crystal  symmetry  case  experimental value  method  remark  result
WGe2 (tungsten digermanide)  I4/mmm  -  -  GGA-PBEsol  -  density of states within about 0.2 eV of the Fermi energy 0.280 states/eV per atom; average vF 4.644 10⁵ m/s
PdFe2Co  P-6m2  -  -  GGA-PBE  -  average vF 2.292 10⁵ m/s; degree of spin polarisation around EF -73.96 %; largest atomic spin magnetic moment 2.704 μB; intraband plasma frequency ωp (isotropic average) 5.384 eV; intraband plasma energy for polarisation parallel to the basal plane 5.805 eV; c-axis Drude plasma frequency 4.424 eV
HfSnO4  P2/c  -  -  GGA-PBEsol  -  mass per unit volume 7.233 g/cm^3; average nearest-neighbor distance 2.047 Å; unit-cell edge length a 5.631 Å; b lattice parameter 5.628 Å; cell parameter along the c axis 5.966 Å; angle between the a and c axes of the conventional cell 118.7 degrees
LaScO3 (lanthanum scandate)  P3m1  -  LaScO3 (Pnma): volume 13.31 Å³/atom (diffraction)  SevenNet-l3i5 (machine-learned potential)  -  volume 14.2 Å^3/atom
TaSi4C5  R3m  -  -  GFN1-xTB (tight binding)  -  volume 11.8 Å^3/atom
Bi2TeSe  P3m1  -  -  PET-OMat-S+D3(BJ) (machine-learned potential)  -  single-crystal elastic constant C44 28.16 GPa
Ta4CN  P31m  (0001) biaxial strain, ε = -1%  -  GGA-PBEsol  -  (0001) out-of-plane strain 0.784 %
TiTaCo8Cu2  R3m  under uniaxial strain of -1% in the [0001] direction  -  EAM (force field)  -  volume 12.5 Å^3/atom
rock-salt lithium hydride  -  [111] axis strained by +2%, remaining dimensions unchanged  -  GGA-PBE  -  average nearest-neighbor distance 2.014 Å; shortest H–X distance (X in the first shell) 2.014 Å; first-shell H bond distance (max.) 2.014 Å
YSc2InN4  Cm  +1% uniaxial strain along [100]  -  GGA-PBEsol  doubtful  electron effective mass 0.41 m_0
PtAu  P4/mmm  -  Au0.5Pt0.5 (alloy): band gap 0 eV (metallic, no gap)  GGA-PBE  -  calculated E_gap 0.00 eV
TaSnSe4  P2/m  fixed TaPtSe4 cell  -  DFT-LDA  -  density of states within about 0.2 eV of the Fermi energy 0.404 states/eV per atom
SnZrSe4  P-3m1  -  -  rev-vdW-DF2  -  mass per unit volume 5.645 g/cm^3; average nearest-neighbor distance 2.719 Å; unit-cell edge length a 3.813 Å; cell parameter along the c axis 24.56 Å; avg. NN distance at the Sn site (6 neighbors) 2.731 Å
AgPb3  I4/mmm  (100) biaxial strain, ε = -0.75%  -  GGA-PBE  -  density of states within about 0.2 eV of the Fermi energy 0.434 states/eV per atom; average vF 9.557 10⁵ m/s; E_strain 0.337 meV atom⁻¹; mean in-plane stress (negative in compression) -0.207 GPa
Ba2GaVO6  Pmm2  -  -  HSE  -  calculated minimum direct energy gap 2.871 eV
TaWSi2C4  P3m1  (0001) biaxial strain, ε = -2.4%  -  r²SCAN  -  density of states within about 0.2 eV of the Fermi energy 0.382 states/eV per atom; E_strain 19.50 meV atom⁻¹; mean in-plane stress (negative in compression) -11.21 GPa
ZrTaC2  P4/mmm  (001) biaxial strain, ε = +1.6%  -  GGA-PBE  -  density of states within about 0.2 eV of the Fermi energy 0.291 states/eV per atom; average vF 7.441 10⁵ m/s; E_strain 11.35 meV atom⁻¹; mean in-plane stress (negative in compression) 9.412 GPa
IrSn2  Fm-3m  at 1 GPa  IrSn2 (fluorite type, Fm-3m) at ambient pressure: a = 6.338 Å  GGA-PBEsol  -  unit-cell edge length a 6.322 Å; mass per unit volume 11.30 g/cm^3; average nearest-neighbor distance 2.737 Å; shortest Sn–X distance (X in the first shell) 2.737 Å; first-shell Sn bond distance (max.) 2.737 Å; change in cell volume -0.745 %
GeSi4C4Sn  P3m1  -  -  GFN1-xTB (tight binding)  without LO-TO splitting  top zone-centre optical mode 816 1/cm
Pt2CuAl  P4/mmm  under uniaxial strain of +2.4% in the [001] direction  -  EAM (force field)  doubtful: it relaxed to a cell whose proportions differ from the given one's by over 8%  frequency of the lowest Γ-point optical mode (negative values denote imaginary frequencies) 96.20 1/cm
Pd4ZnPb  P-6m2  -  -  GGA-PBE  -  mass per unit volume 11.52 g/cm^3; average nearest-neighbor distance 2.659 Å; unit-cell edge length a 4.544 Å; cell parameter along the c axis 5.631 Å; mean distance between the Pd site and its first-shell neighbors 2.909 Å
Pb3ZrTi2O9  Cmmm  at 5 GPa  -  r²SCAN  -  first-shell Pb bond distance (max.) 2.987 Å; change in cell volume -2.728 %
Si2C3  Imma  -  -  GGA-PBEsol  -  volume 9.3 Å^3/atom
SnSi4Ge5  I-4m2  -1.2% biaxial strain in the (001) plane  -  GGA-PBEsol  -  volume 22.5 Å^3/atom